Simulation summary

| formula | space group | system | functional | result | lab value |
|---|---|---|---|---|---|
| ordered Hf0.5Zr0.5SnS4 | C2/m, #12 | - | DFT-PBE | V/N 24 Å3/atom | - |
| ordered W0.375Mo0.625N | Pmm2, #25 | ordered, space group Pmm2, 31% unlike pairs | PET-OMat-S (machine-learned potential) | ΔHf -0.4 eV/atom | - |
| Al4N3P | Amm2, #38 | - | vdW-DF2 | V/N 14 Å3/atom | - |
| Li2TeO3 | Cmm2 | - | revTPSS | electron effective mass m* 0.85 m_e | - |
| K2HgAs | P6_3/mmc, #194 | biaxially strained by -1% in the (10-10) plane | DFT-PBEsol | lattice constant c 10.41 Å; density ρ 4.838 g/cm^3; nearest-neighbor distance averaged over all atoms 3.206 Å; shortest K–neighbor distance in the first coordination shell 3.441 Å; maximum first-shell K–neighbour separation r_max 3.490 Å; out-of-plane strain ε⊥ for the (10-10) orientation 1.428 % | - |
| WAg3 | I4/mmm, #139 | - | SevenNet-l3i5 (machine-learned potential) | V/N 17 Å3/atom | - |
| Cs2Ge2Br3I3 | Cm | -1.2% biaxial strain in the (001) plane | DFT-PBEsol | reciprocal of the direction-averaged inverse hole effective mass 0.051 m_e; mean in-plane normal stress in the tension-positive convention -0.511 GPa | - |
| orthorhombic barium iodide | - | - | r²SCAN+D3(BJ) | density ρ 5.146 g/cm^3; nearest-neighbor distance averaged over all atoms 3.515 Å; lattice constant a 8.907 Å; b lattice parameter 5.293 Å; lattice constant c 10.71 Å; minimum Ba–neighbor distance d_min 3.452 Å | density 5.15 g/cm³ (printed as specific gravity), a = 8.922, b = 5.304, c = 10.695 Å (quoted from Brackett et al., on the paper's own axes) |
| K2Au3 | Immm, #71 | biaxially strained by +1.2% in the (001) plane | PET-MAD-S 1.6 (machine-learned potential) | E_strained − E_unstrained 2.865 meV/atom; mean in-plane normal stress in the tension-positive convention 1.377 GPa | - |
| Sr2TiSnO6 | I4/m, #87 | under uniaxial strain of +0.8% in the [100] direction | MACE-MPA-0 (machine-learned potential) | lowest zone-center optical phonon frequency (negative if imaginary) -56.99 cm^-1 | - |
| Ru5Cu2Al3 | P2/m, #10 | P = 20 GPa | DFT-PBEsol | V/N 12 Å3/atom | - |
| B3 aluminum antimonide | - | - | PW91 | theoretical smallest valence-to-conduction band gap at the same k-point 1.266 eV | smallest direct gap 2.3 eV |
| VS2 | P-3m1 | +3.6% biaxial strain in the (0001) plane, other dimensions held | PBE+D3(BJ) | D(EF) 0.978 states/eV per atom; mean Fermi speed 2.566 10⁵ m/s; E_strained − E_unstrained 26.66 meV/atom; mean in-plane normal stress in the tension-positive convention 6.812 GPa | - |
| silver selenide | Pn-3m, #224 | - | DFT (LDA) | theoretical smallest valence-to-conduction band gap at the same k-point 1.484 eV | Ag2Se (P212121): band gap 0.15 eV |
| KNbS3 | R3m, #160 | - | SCAN | electron effective mass m* 0.42 m_e | - |
| cesium magnesium chloride | R-3m, #166 | - | MACE-MPA-0 (machine-learned potential) | K0 19 GPa | - |